alpha-Ti in P63/mmc, #194 by EAM (force field) -> volume 18 Å³ per atom [measured: volume = 17.66 Å³/atom (diffraction)]